Simulation summary

* hexagonal La$_2$O$_2$S, at the r2SCAN geometry: B3LYP calculated band gap 4.53 eV
* KZn4(BO3)3 (P2/c): AM05 calculated band gap 3.03 eV
* CsTa3O6(SeO3)2 (#164), single point on the r2SCAN geometry: r2SCANh calculated band gap 3.99 eV
* LiCu3TiS4 (P-43m), on the r2SCAN structure: HISS calculated band gap 2.91 eV; vs measured: band gap = 2.23 eV (powder, diffuse reflectance)
* monoclinic HfO$_2$, at the r2SCAN geometry: TASK calculated band gap 5.42 eV; vs measured: band gap = 5.7 eV (monoclinic)
* CaZnOS (P6$_3$mc, #186): B3LYP calculated band gap 4.16 eV; vs measured: band gap = 4.27 eV (powder, diffuse reflectance)
* LuCd$_4$O(BO$_3$)$_3$ (Cm, #8), at the r2SCAN geometry: LC-ωPBE calculated band gap 9.28 eV
* chalcopyrite CdSnAs$_2$ (I$\bar{4}$2d, #122): r2SCAN+D3 calculated band gap 0.00 eV; vs measured: band gap = 0.26 eV (chalcopyrite)
* phenakite-type Li$_2$BeF$_4$: r2SCAN0 calculated band gap 11.34 eV
* K$_3$B$_6$O$_{10}$Br (R3m, #160), at the r2SCAN geometry: PBE0 calculated band gap 7.39 eV
* orthoferrite SmFeO$_3$: r2SCAN+rVV10 (remark: 4f levels left out) calculated band gap 1.65 eV; vs measured: optical gap = 2.06 eV
* K4Nb6O17 (Pna21): optB88-vdW calculated band gap 2.85 eV; vs measured: band gap = 3.3 eV (layered photocatalyst)
* double perovskite Ba2MgWO6 (Fm-3m): hybrid DFT (HSE06) calculated band gap 4.41 eV
* LaOBr (P4/nmm, #129), at the r2SCAN geometry: B3LYP (remark: it relaxed far from the starting structure) calculated band gap 5.70 eV; vs measured: optical gap = 5.35 eV (powder, diffuse reflectance edge)
* fluorite TbO$_2$, 4f electrons treated as valence: r2SCAN0 calculated band gap 3.44 eV; vs measured: band gap = 2.0 eV (fluorite, powder, diffuse reflectance)
* α-BaZn$_2$As$_2$ (Pnma, #62), at the r2SCAN geometry: QSGW with the vertex calculated band gap 1.09 eV; vs measured: BaZn2As2 (tetragonal ThCr2Si2-type (beta), I4/mmm): band gap = 0.23 eV (ceramic, four-probe dc conductivity)
* NaYTe$_4$O$_{10}$ (P4$_2$/nbc, #133): rev-vdW-DF2 calculated band gap 3.12 eV
* fersmite (CaNb$_2$O$_6$): rVV10 calculated band gap 3.69 eV
* natrotantite (Na$_2$Ta$_4$O$_{11}$), at the r2SCAN geometry: r2SCAN0 calculated band gap 6.12 eV; vs measured: band gap = 4.1 eV (powder, UV-vis diffuse reflectance)
* CsLaP$_4$O$_{12}$ (P2$_1$, #4): r2SCANh calculated band gap 7.00 eV
* chalcopyrite ZnSnAs$_2$ (I$\bar{4}$2d, #122), lattice parameters and atomic positions from r2SCAN+rVV10: CAM-B3LYP calculated band gap 2.85 eV; vs measured: band gap = 0.75 eV
* CuMnO$_2$ (C2/m, #12), cell and ions relaxed in r2SCAN+U: G0W0 from r2SCAN calculated band gap 1.53 eV
* Bi3(TeO6)(BO3) (P63): HSE06, corrected for spin-orbit coupling calculated band gap 3.68 eV
* enargite-type Cu$_3$PS$_4$: optB86b-vdW calculated band gap 1.01 eV